Simulation summary

According to PBE0@PBE, α-cesium fluorosulfite (Pnma) (-2% biaxial strain parallel to (001)) has a theoretical direct band gap of 7.057 eV.

According to r2SCAN meta-GGA, gray selenium has a theoretical direct band gap of 1.264 eV. Measurements on Se (P3121) find a smallest direct gap of 1.95 eV (at an unstated temperature).

According to PBE0+D3(BJ), ordered Mg₀.₂₅Zn₀.₇₅O (P-4m2) (ε_[110] = +4.5%, uniaxial) has a theoretical direct band gap of 3.569 eV. Measurements on Mg0.25Zn0.75O (alloy, wurtzite, P63mc) find a band gap of 3.8 eV (film, 300 K, optical absorption).

At the DFT (PBEsol) level, Cu₂InGaS₄ (I-4) shows a theoretical direct band gap of 0.372 eV.

According to PBE0@PBE, ordered Ge₀.₅Si₀.₅S₂ (I-4) has a theoretical direct band gap of 4.478 eV.

According to r2SCAN0, MgSnO₂ (P2₁/m) (under uniaxial strain of +1% in the [010] direction, other dimensions fixed) has a theoretical direct band gap of 4.168 eV.

At the r2SCAN meta-GGA level, Pb₂CrMoO₈ (I-4m2) (remark: doubtful) shows a theoretical direct band gap of 2.132 eV.

According to HSE06 hybrid DFT, LiCuS₂ (Pnnm) has a theoretical direct band gap of 1.760 eV.

According to PBE+D3, ordered Sn₀.₂₅Si₀.₇₅C (P-43m) (ε_[111] = -2.4%, uniaxial) has a theoretical direct band gap of 1.793 eV.

According to r2SCAN meta-GGA, ScInN2 (R-3m) (+2% biaxial strain in the (10-10) plane) has a theoretical direct band gap of 2.734 eV.

At the PW91 level, cubic aluminum phosphide (under an applied pressure of 1.5 GPa) shows a theoretical direct band gap of 3.395 eV. Experimentally, AlP (zincblende, F-43m) at ambient pressure has a smallest direct gap of 3.62 eV (298 K).

At the DFT-LDA level, ordered MoSe₀.₅Te₁.₅ (P-6m2) (-1% biaxial strain parallel to (0001)) shows a theoretical direct band gap of 0.603 eV.